Calculated properties

Ag₂Au₈NbTa [P4/mmm, tetragonal]; PET-OMat-S (machine-learned potential); average volume per atom 17.8 Å3/atom
NaCu3Te2 [R-3m]; r²SCAN+D4 (remark: doubtful: this method may have relaxed the cell to another structure than the given one); theoretical bandgap 0.63 eV
In2B2NAs3 [Amm2]; vdW-DF3-opt1; heat of formation 0.16 eV per atom
enargite-type Cu₃PSe₄; r2SCAN meta-GGA; average volume per atom 20.4 Å3/atom [lab value: volume 20.39 Å³/atom (diffraction)]
Ba₂Ca₂PBiS [I4mm, tetragonal]; SOGGA (remark: doubtful: the gap is so narrow that the bands may be inverted); CBM effective mass 0.13 m0
ScSbGa2O6 [R3], on the lattice of ScSbIn2O6; r2SCAN meta-GGA; theoretical min. direct gap 2.613 eV
Co₄Fe₄N [I4/mmm, tetragonal], +3.6% shear strain between [110] and [001]; r2SCAN meta-GGA; net magnetic moment μ 1.98 μ_B/atom
Ti5Pd [P4/mmm], +1.6% uniaxial strain along [001], other dimensions held; r2SCAN meta-GGA; mean NN distance 2.835 Å; minimum first-shell distance around Pd 2.789 Å; longest Pd bond length in the first coordination shell 2.919 Å
CrAs₂S₄ [P1̄, triclinic]; DFT (PBEsol); largest atomic spin magnetic moment 2.987 μB
InSc₃O [Pm3̄m, cubic], +1.5% uniaxial strain along [111], other dimensions held; DFT (PBEsol); D(E) averaged from about 0.2 eV below to about 0.2 eV above EF 0.653 states/eV per atom; strain energy per atom 2.219 meV atom⁻¹; σ_uniaxial (tensile > 0) 2.911 GPa
Al8P5Bi3 [Amm2]; DFT (PBEsol); wavenumber of the lowest-lying optical phonon at the Brillouin zone centre (negative if imaginary) 21.58 cm⁻¹
CaPS₃ [R3̄, rhombohedral], +3% uniaxial strain along [1-100]; rev-vdW-DF2; average volume per atom 23.8 Å3/atom
C15 Cr₂Zr [Fd3̄m, cubic]; DFT (PBEsol); average volume per atom 14.6 Å3/atom [lab value: volume 15.65 Å³/atom (diffraction)]
Ti4NbCu3 [P4/mmm]; r2SCAN meta-GGA; mass density 6.475 g/cc; mean NN distance 2.669 Å; lattice parameter a 3.087 Å; lattice parameter c 12.78 Å; average nearest-neighbor distance at the 8-coordinate Nb site 2.822 Å
MgCd₃SSe₃ [P3m1, trigonal]; r2SCAN meta-GGA; CBM effective mass 0.14 m0
In₂BaO₄ [P2₁/m, monoclinic], -0.8% biaxial strain in the (100) plane; DFT (PBEsol); theoretical bandgap 2.23 eV [lab value: unstrained In2BaO4 (monoclinic, P21/c): band gap 2.8 eV (powder, diffuse reflectance)]
Ag2CuPS4 [Aem2]; r2SCAN meta-GGA; hole eff. mass (directional harmonic avg.) 0.959 m0; E − E(I4̄ ordering) 1.816 meV atom⁻¹
Cu₃Co₃Mo₄ [P3m1, trigonal]; MACE-MPA-0 (machine-learned potential); wavenumber of the lowest-lying optical phonon at the Brillouin zone centre (negative if imaginary) -42.38 cm⁻¹
MnV₅Si₂ [P4̄m2, tetragonal], +1.5% uniaxial strain along [001], other dimensions held; r2SCAN meta-GGA (remark: doubtful); strain energy per atom 3.831 meV atom⁻¹
Ru₅FeSi₄ [P4/mmm, tetragonal]; mBEEF (remark: not the ground state; doubtful: it includes the strain energy of another functional's geometry); heat of formation -0.59 eV per atom
Zn₅Ag [Cmmm, orthorhombic]; LAK; D(E) averaged from about 0.2 eV below to about 0.2 eV above EF 0.262 states/eV per atom
Ga₂InBP₄ [Imm2, orthorhombic]; PET-OMAD-S (machine-learned potential); E − E(Amm2 ordering) -23.20 meV atom⁻¹
C₁₄H₁₂O₈S₄ [P1̄, triclinic], at 1.5 GPa; r²SCAN+D4; hole eff. mass (directional harmonic avg.) 1.802 m0
BiLu₄SbS₄ [P4/mmm, tetragonal]; HSE06 hybrid DFT; theoretical bandgap 0.00 eV